DFT results

## InScTe3 in R3m
r²SCAN+rVV10, Reuss's bound at 300 K results
Reuss-averaged bulk modulus B_R at 300 K (r2SCAN+vdW): 27.2 GPa

## Bi2YLi3 in P-3m1
r²SCAN+rVV10, Reuss's bound at 300 K results
Reuss-averaged bulk modulus B_R at 300 K (r2SCAN+vdW): 39.7 GPa

## AgInSeS in Cc
r²SCAN+rVV10, Reuss's bound at 300 K results
Reuss-averaged bulk modulus B_R at 300 K (r2SCAN+vdW): 51.8 GPa

## LaLuAl4 in F-43m
r²SCAN+rVV10, Reuss's bound at 300 K results
Reuss-averaged bulk modulus B_R at 300 K (r2SCAN+vdW): 76.0 GPa

## rhombohedral germanium monoselenide
r²SCAN+rVV10, Reuss's bound at 300 K results
Reuss-averaged bulk modulus B_R at 300 K (r2SCAN+vdW): 30.7 GPa
expt.: GeSe (Pnma): bulk modulus 37.9 GPa

## rhombohedral Bi in R-3m
r²SCAN+rVV10, Reuss's bound at 300 K results
Reuss-averaged bulk modulus B_R at 300 K (r2SCAN+vdW): 28.2 GPa
expt.: bulk modulus 31.6 GPa

## CdInAsS in R3m
r²SCAN+rVV10, Reuss's bound at 300 K results
Reuss-averaged bulk modulus B_R at 300 K (r2SCAN+vdW): 59.4 GPa

## Cd3MgS4 in P-43m
r²SCAN+rVV10, Reuss's bound at 300 K results
Reuss-averaged bulk modulus B_R at 300 K (r2SCAN+vdW): 61.2 GPa